{"compound": "BaSr8As6", "space_group": "R-3", "system": "neutral As self-interstitial (As_i), 30-atom cell, from the pure elements", "method": "r²SCAN", "remark": "doubtful: it includes the strain energy of another functional's geometry", "formation energy [eV]": 0.8}
{"compound": "CdHgMg3Se5", "space_group": "Cm", "method": "r²SCAN50", "median energy of the optical transitions [eV]": 8.726}
{"compound": "Y4GeBiSe2", "space_group": "P2/m", "system": "neutral interstitial C (C_i), 32-atom cell", "method": "HSE06", "density of states within about 0.4 eV of the Fermi level [states/eV per atom]": 0.250}
{"compound": "Na3WO3F3", "space_group": "R3", "method": "LDA", "electron effective mass [electron masses]": 2.32}
{"compound": "CaAgCu4", "space_group": "F-43m", "system": "neutral missing Cu atom (VCu), 24-atom cell, from the pure elements", "method": "PBEsol", "formation energy [eV]": 0.9}
{"compound": "Mn2Ag2AlS6", "space_group": "C2/m", "method": "MACE-MPA-0 (machine-learned potential)", "volume [Å³ per atom]": 21}
{"compound": "Zr6AlO", "space_group": "R-3", "system": "neutral missing Al atom (VAl), 32-atom cell, from the pure elements", "method": "PBEsol", "formation energy [eV]": 3.7}
{"compound": "Y4CoAg", "space_group": "C2/c", "method": "vdW-DF-C09", "remark": "doubtful: it includes the strain energy of another functional's geometry", "formation energy [eV per atom]": -0.2}
{"compound": "V4Co4Si3Ge", "space_group": "P-43m", "method": "WC", "electron effective mass [electron masses]": 0.36}
{"compound": "HgGa4As4Se", "space_group": "R3m", "system": "S on the Se site (SSe), 1 in 4", "method": "PET-OMat-S (machine-learned potential)", "substitution energy [eV]": -0.1}
{"compound": "AgCu3Ni2Sn2", "space_group": "R-3m", "system": "(11-20) surface, 8.6 Å film", "method": "r²SCAN", "surface energy [J/m²]": 1.0}
{"compound": "Sr3BiS4", "space_group": "I4/mmm", "system": "(100) surface, 12.0 Å film", "method": "HSE06", "density of states within about 0.2 eV of the Fermi level [states/eV per atom]": 0.220}
{"compound": "Ni5Si3", "space_group": "P63/mcm", "system": "Al substituting for Ni (8-fold site), 1 in 20", "method": "PBEsol", "density of states within about 0.4 eV of the Fermi level [states/eV per atom]": 0.352}
{"compound": "CaYPt2", "space_group": "P4/mmm", "system": "(110) surface, 9.8 Å film", "method": "r²SCAN+SOC", "surface energy [J/m²]": 1.0}
{"compound": "La6In2CO", "space_group": "Fm-3m", "system": "B on the C site (BC), 1 in 4", "method": "HSE06", "density of states within about 0.4 eV of the Fermi level [states/eV per atom]": 0.408}
{"compound": "Ta5Pd", "space_group": "Cmmm", "method": "r²SCAN", "density of states within about 0.2 eV of the Fermi level [states/eV per atom]": 0.836}
{"compound": "MoW2FeS4", "space_group": "P-1", "method": "PBEsol+DMFT", "largest lasting moment of a d shell in the paramagnet [μB]": 2.966, "largest instantaneous moment of a d shell [μB]": 3.066}
{"compound": "GeS", "system": "atomically thin sheet", "method": "PBEsol", "lattice constant a [Å]": 3.729, "lattice constant b [Å]": 5.492, "mean distance to the nearest neighbour [Å]": 2.372, "height between the outermost atoms [Å]": 2.424, "mean distance from Ge to its 3 nearest neighbours [Å]": 2.460}
{"compound": "Ta2As3P", "space_group": "C2/m", "system": "Pb on the As site (PbAs) (8-fold site), 1 in 18", "method": "SCAN+rVV10", "density of states within about 0.4 eV of the Fermi level [states/eV per atom]": 0.204}
{"compound": "Y8Bi2TeS5", "space_group": "Immm", "method": "WC", "remark": "doubtful: it includes the strain energy of another functional's geometry", "energy of mixing from Y4BiTe3 and Y4BiS3 in the Cmmm structure [meV/atom]": 75.96}
{"compound": "luzonite Cu3AsS4", "system": "Cd on the As site (CdAs), 1 in 4", "method": "r²SCAN", "density of states within about 0.4 eV of the Fermi level [states/eV per atom]": 0.433}
{"compound": "BiTaO4", "space_group": "P-1", "method": "PBEsol", "lattice constant a [Å]": 5.556, "lattice constant b [Å]": 7.682, "lattice constant c [Å]": 7.746, "observed": "a = 7.663, b = 5.588, c = 7.787 Å (neutron powder diffraction refinement, on the paper's own axes)"}
{"compound": "SrPb2O2Cl2", "space_group": "C2/m", "system": "neutral missing Sr atom (VSr), 28-atom cell", "method": "LDA", "net spin moment of the cell [μB]": 2, "largest spin moment on one atom [μB]": 0.198}
{"compound": "CeTiGe", "space_group": "I4/mmm", "method": "HSE06", "magnetic moment [μB per atom]": 1.0}
{"compound": "K2NaBi", "space_group": "P63/mmc", "system": "(10-10) surface, 14.8 Å film", "method": "PET-OMAD-S (machine-learned potential)", "surface energy [J/m²]": 0.4}
{"compound": "Ti2Rh4Ni2B", "space_group": "I4/mmm", "system": "(101) surface, 17.7 Å film", "method": "HSE06", "remark": "doubtful: it includes the strain energy of another functional's geometry", "surface energy [J/m²]": 2.4}
{"compound": "Nb2AsP", "space_group": "C2", "system": "C substituting for P (site 2 of 2), 1 in 9", "method": "MACE-MPA-0+D3(BJ) (machine-learned potential)", "substitution energy [eV]": 2.9}
{"compound": "BaAgSF", "space_group": "P4/nmm", "system": "(100) surface, 12.6 Å film", "method": "HSE06", "surface energy [J/m²]": 0.6}
{"compound": "Co4Al", "space_group": "C2/m", "method": "r²SCAN", "remark": "doubtful", "volume [Å³ per atom]": 12}
{"compound": "Sr2Pt4CuAl3", "space_group": "P-4m2", "system": "Ni on the Cu site (NiCu), 1 in 4", "method": "r²SCAN+rVV10", "density of states within about 0.4 eV of the Fermi level [states/eV per atom]": 0.464}
{"compound": "CaBe2Ge2-type CeNi2As2", "method": "PBEsol", "density of states within about 0.4 eV of the Fermi level [states/eV per atom]": 2.168}
{"compound": "CaGeO3 perovskite", "space_group": "Pnma", "system": "Zn on the Ge site (ZnGe), 1 in 8", "method": "LDA", "remark": "doubtful: it includes the strain energy of another functional's geometry", "substitution energy [eV]": 4.2}